{"formula": "Al1 Fe3", "sg": "Fm-3m", "case": "+1.2% (111) biaxial strain", "xc": "LDA", "magnetization M [Bohr magnetons per atom]": 1.52, "observed": "unstrained Al1 Fe3 (Fm-3m): saturation moment per atom = 1.3 μB"}
{"formula": "Al1 Fe3 Ni2", "sg": "P3m1", "xc": "PBEsol+SOC", "magnetization M [Bohr magnetons per atom]": 1.33}
{"formula": "MoTlOCl4", "sg": "C2", "case": "+0.75% biaxial strain in the (100) plane", "xc": "optB86b-vdW+U", "magnetization M [Bohr magnetons per atom]": 0.14}
{"formula": "Cu2 Fe1 In4", "sg": "I4/mmm", "xc": "r²SCAN", "remark": "not the ground state", "magnetization M [Bohr magnetons per atom]": 0.29}
{"formula": "Cu2 O6 Sn1 Ti1", "sg": "Pmm2", "xc": "r2SCAN+D3(BJ)", "remark": "not the ground state", "magnetization M [Bohr magnetons per atom]": 0.20}
{"formula": "Rb2RuBr6", "sg": "Fm-3m", "xc": "r²SCAN", "magnetization M [Bohr magnetons per atom]": 0.22}
{"formula": "HgMn3Se3Te", "sg": "P3m1", "xc": "AM05", "remark": "not the ground state", "magnetization M [Bohr magnetons per atom]": 1.87}
{"formula": "Ba2 Fe1 La1 O6", "sg": "Fm-3m", "xc": "AM05", "remark": "not the ground state", "magnetization M [Bohr magnetons per atom]": 0.30}
{"formula": "Co1 Pt2", "sg": "Immm", "case": "lattice fixed to that of RhPt₂", "xc": "r2SCAN+rVV10", "magnetization M [Bohr magnetons per atom]": 0.93}
{"formula": "In2Ga2TiN5", "sg": "R3m", "xc": "PBEsol", "magnetization M [Bohr magnetons per atom]": 0.06}
{"formula": "Ga1 Li2 O4 V1", "sg": "I-4", "xc": "r²SCAN", "magnetization M [Bohr magnetons per atom]": 0.25}
{"formula": "Au2 Fe1 Sb1", "sg": "I4/mmm", "xc": "TM", "remark": "not the ground state", "magnetization M [Bohr magnetons per atom]": 0.71}
{"formula": "stannite Cu2MnSnSe4", "sg": "I-42m", "case": "+2% biaxial strain in the (001) plane, other dimensions held", "xc": "PBEsol", "magnetization M [Bohr magnetons per atom]": 0.59}
{"formula": "Ga2 La1 Ti2", "sg": "I4/mmm", "case": "lattice fixed to that of LaSc₂Ga₂", "xc": "r2SCAN+rVV10", "magnetization M [Bohr magnetons per atom]": 0.49}
{"formula": "TaCo2Ga", "sg": "Fm-3m", "case": "-3.6% biaxial strain in the (001) plane", "xc": "r²SCAN", "magnetization M [Bohr magnetons per atom]": 0.50}
{"formula": "Ga1 Ni2 Pd1", "sg": "P4/mmm", "case": "+1.6% (110) biaxial strain", "xc": "AM05", "magnetization M [Bohr magnetons per atom]": 0.18}
{"formula": "CuV2O6", "sg": "P-1", "xc": "rMS-RPBEl", "magnetization M [Bohr magnetons per atom]": 0.11}
{"formula": "Sr2Cr3As2O2", "sg": "I-4m2", "case": "-3% biaxial strain in the (001) plane", "xc": "HSEsol", "magnetization M [Bohr magnetons per atom]": 0.39}
{"formula": "Pd2CoNi", "sg": "C2/m", "xc": "LDA", "magnetization M [Bohr magnetons per atom]": 0.79}
{"formula": "Co4 Nb1 Ni1", "sg": "F-43m", "case": "lattice fixed to that of NbIrCo₄", "xc": "LDA (VWN)", "magnetization M [Bohr magnetons per atom]": 0.71}
{"formula": "Gd1 La1 N2", "sg": "R-3m", "xc": "HSE06", "magnetization M [Bohr magnetons per atom]": 1.75}
{"formula": "L12 TiCo3", "sg": "Pm-3m", "case": "-0.75% biaxial strain in the (001) plane", "xc": "AM05+SOC", "magnetization M [Bohr magnetons per atom]": 0.67}
{"formula": "Fe2CoSn", "sg": "F-43m", "xc": "AM05", "magnetization M [Bohr magnetons per atom]": 1.31}
{"formula": "Au1 V1", "sg": "P4/nmm", "case": "at 16 GPa", "xc": "revTPSS", "magnetization M [Bohr magnetons per atom]": 0.28}
{"formula": "VTe2", "sg": "P-3m1", "case": "+3.6% shear strain between [1-100] and [0001]", "xc": "LDA", "magnetization M [Bohr magnetons per atom]": 0.00}
{"formula": "Co3 Ga4 Ge4 Ni1", "sg": "I-42m", "xc": "PBEsol", "remark": "not the ground state", "magnetization M [Bohr magnetons per atom]": 0.11}
{"formula": "La1 Mg6 Ti1", "sg": "P4/mmm", "xc": "r²SCAN", "remark": "not the ground state", "magnetization M [Bohr magnetons per atom]": 0.17}
{"formula": "Ni3Cu2", "sg": "R-3m", "case": "at 8 GPa", "xc": "PBEsol", "magnetization M [Bohr magnetons per atom]": 0.23}
{"formula": "Ni3 Pd1", "sg": "Fmmm", "xc": "PBEsol", "magnetization M [Bohr magnetons per atom]": 0.58, "observed": "Ni0.75Pd0.25 (alloy, Fm-3m): saturation moment per atom = 0.59 μB"}
{"formula": "Co1 Cr1 F6", "sg": "R-3", "case": "lattice fixed to that of CoWF₆", "xc": "LDA", "remark": "doubtful: it relaxed to a cell whose proportions differ from the given one's by over 8%", "magnetization M [Bohr magnetons per atom]": 0.69}
{"formula": "L21 MnCo₂Si", "case": "-0.5% (001) biaxial strain", "xc": "r²SCAN", "magnetization M [Bohr magnetons per atom]": 1.25, "observed": "unstrained MnCo2Si (Fm-3m): saturation moment per atom = 1.27 μB (ground state)"}
{"formula": "Fe3 V1", "sg": "Pm-3m", "case": "-0.5% uniaxial strain parallel to [111]", "xc": "r2SCAN-L", "remark": "doubtful", "magnetization M [Bohr magnetons per atom]": 1.19}